First-principles data

According to GGA-PBEsol, a neutral Pd-on-Mg antisite defect in beta-MgPd3 (Pm-3m, No. 221) (32-atom cell) (remark: doubtful) has a density of states within about 0.4 eV of the Fermi energy of 0.858 states/eV per atom.

According to rev-vdW-DF2, RbAg4In6 (P-6m2, No. 187) has a density of states within about 0.4 eV of the Fermi energy of 0.343 states/eV per atom.

According to r2SCAN+SOC, F incorporated on the N sublattice (site 1 of 3) in Ti6CN5 (P-1, No. 2) (1 in 10) has a density of states within about 0.4 eV of the Fermi energy of 0.406 states/eV per atom.

According to rVV10, GaGe2SbTe5 (P3m1, No. 156) has a density of states within about 0.4 eV of the Fermi energy of 0.387 states/eV per atom.

According to LDA, VNiSi (P-62m, No. 189) (remark: not the ground state) has a density of states within about 0.4 eV of the Fermi energy of 1.008 states/eV per atom, a spin polarisation in the vicinity of the Fermi level of 8.94 % and a largest single-site spin moment (m_max) of 0.437 Bohr magnetons.

According to GGA-PBE, ordered Pt2Ge0.5Si0.5 (C2/m, No. 12) has a density of states within about 0.4 eV of the Fermi energy of 0.277 states/eV per atom.

At the rev-vdW-DF2 level, Sb substituting for Mo in TaMoO4 (P-6m2) (1 in 4) (remark: doubtful) shows a density of states within about 0.4 eV of the Fermi energy of 0.455 states/eV per atom.

At the GGA-PBE level, a neutral Nb vacancy in A15 Nb3Ga (32-atom cell) shows a density of states within about 0.4 eV of the Fermi energy of 1.147 states/eV per atom.

According to GGA-PBE, a neutral Si vacancy in TaSiAs (P4/nmm) (24-atom cell) has a density of states within about 0.4 eV of the Fermi energy of 0.328 states/eV per atom.

At the GGA-PBE level, PtCoCu4Ni2 (P4/mmm, No. 123) shows a density of states within about 0.4 eV of the Fermi energy of 1.138 states/eV per atom, a spin polarisation in the vicinity of the Fermi level of -48.55 %, a largest single-site spin moment (m_max) of 1.759 Bohr magnetons and an enthalpy of mixing ΔH_mix from the P4/mmm end members PtCoNi6 and PtCoCu6 of 39.76 meV per atom.

At the PW91 level, a neutral O vacancy (next to 2 Ru) in Ba3ZrRu2O9 (P63/mmc, No. 194) (30-atom cell) shows a density of states within about 0.4 eV of the Fermi energy of 0.463 states/eV per atom.

According to r²SCAN, Ni6Cd2HgPb3 (P-6m2, No. 187) has a density of states within about 0.4 eV of the Fermi energy of 0.542 states/eV per atom.

At the GGA-PBE level, NbAl2Ga (I-4m2, No. 119) shows a density of states within about 0.4 eV of the Fermi energy of 0.170 states/eV per atom.

According to LAK, a neutral Zr vacancy in ZrW2 (I41/amd, No. 141) (under -2.4% of biaxial strain in the (001) plane, 24-atom cell) has a density of states within about 0.4 eV of the Fermi energy of 0.686 states/eV per atom.

According to PW91, a neutral Ni vacancy in 1T-NiTe2 (P-3m1) (27-atom cell) has a density of states within about 0.4 eV of the Fermi energy of 0.568 states/eV per atom.

At the r²SCAN level, a neutral Ge vacancy (site 5 of 5) in ordered PbGe2.5Si2.5 (P3m1, No. 156) (36-atom cell) shows a density of states within about 0.4 eV of the Fermi energy of 0.170 states/eV per atom.

At the GGA-PBEsol level, B substituting for C (next to 4 V and 2 W) in WVC2 (Pmm2) (6.25% B) shows a density of states within about 0.4 eV of the Fermi energy of 0.686 states/eV per atom.

At the GGA-PBE level, W3Mo2Ge4Si6 (I4mm, No. 107) shows a density of states within about 0.4 eV of the Fermi energy of 0.202 states/eV per atom.

At the r²SCAN level, FePt2Hg (P4/mmm) shows a density of states within about 0.4 eV of the Fermi energy of 0.506 states/eV per atom, a spin polarisation in the vicinity of the Fermi level of -52.65 % and a largest single-site spin moment (m_max) of 3.476 Bohr magnetons.

According to GGA-PBEsol, Ge incorporated on the As sublattice (next to 3 Ca and 6 Cd) in Ca2Cd2AlAs (P-6, No. 174) (1 in 6) has a density of states within about 0.4 eV of the Fermi energy of 0.272 states/eV per atom.

According to TPSS, WMoGe2Si2 (P4mm, No. 99) has a density of states within about 0.4 eV of the Fermi energy of 0.182 states/eV per atom.

According to GGA-PBE, a neutral Ta-on-Nb antisite defect in ordered Ta0.5Nb0.5C (P4/mmm, No. 123) (32-atom cell) has a density of states within about 0.4 eV of the Fermi energy of 0.330 states/eV per atom.

According to r²SCAN, NbMo2CN2 (P3m1, No. 156) has a density of states within about 0.4 eV of the Fermi energy of 0.285 states/eV per atom.

According to GFN1-xTB (tight binding), P incorporated on the C sublattice in Si3C (R-3m, No. 166) (1 in 8) has a density of states within about 0.4 eV of the Fermi energy of 0.174 states/eV per atom.

According to PW91, In incorporated on the Sn sublattice (next to 1 Au and 5 Cu) in AuCu3Sn4 (Cmce, No. 64) (6.25% In) (remark: doubtful) has a density of states within about 0.4 eV of the Fermi energy of 0.291 states/eV per atom.

At the GGA-PBEsol level, a neutral O self-interstitial in rock salt MnO (Fm-3m, No. 225) (32-atom cell) (remark: not the ground state) shows a density of states within about 0.4 eV of the Fermi energy of 0.613 states/eV per atom, a spin polarisation in the vicinity of the Fermi level of 22.76 % and a total magnetic moment per cell of 68.7 Bohr magnetons.

According to r2SCAN+D3(BJ), Br incorporated on the S sublattice (next to 3 Zr) in ZrPtS2Se2 (P3m1, No. 156) (1 in 8) has a density of states within about 0.4 eV of the Fermi energy of 0.202 states/eV per atom.

According to LDA (VWN), an ultrathin sheet of TiSSe has a density of states within about 0.4 eV of the Fermi energy of 0.269 states/eV per atom.

According to GGA-PBEsol, GdFeO3-type YTiO3 has a density of states within about 0.4 eV of the Fermi energy of 0.403 states/eV per atom, a spin polarisation in the vicinity of the Fermi level of 73.26 % and a largest single-site spin moment (m_max) of 0.796 Bohr magnetons. As measured, it has an ordered moment of 0.753 μB (for Ti, 2 K, neutron powder diffraction).

At the GGA-PBE level, a neutral Te vacancy (5-fold site) in LuTe2 (P4/nmm, No. 129) (24-atom cell) (remark: doubtful) shows a density of states within about 0.4 eV of the Fermi energy of 0.306 states/eV per atom.

At the r2SCAN+rVV10 level, Au substituting for Ir in IrCoSi4 (R-3m) (1 in 4) shows a density of states within about 0.4 eV of the Fermi energy of 0.257 states/eV per atom.

At the GGA-PBE level, a neutral Sb vacancy in Pd2BiSb (P-6m2, No. 187) (32-atom cell) shows a density of states within about 0.4 eV of the Fermi energy of 0.512 states/eV per atom.